compound  symmetry  method  volume per atom [A^3/atom]  measured
Cd2SeTe  P-4m2  PBEsol+D3(BJ)  29.7  -
rock salt MgO  -  PBE+D4  9.4  volume 9.34 Å³/atom (diffraction)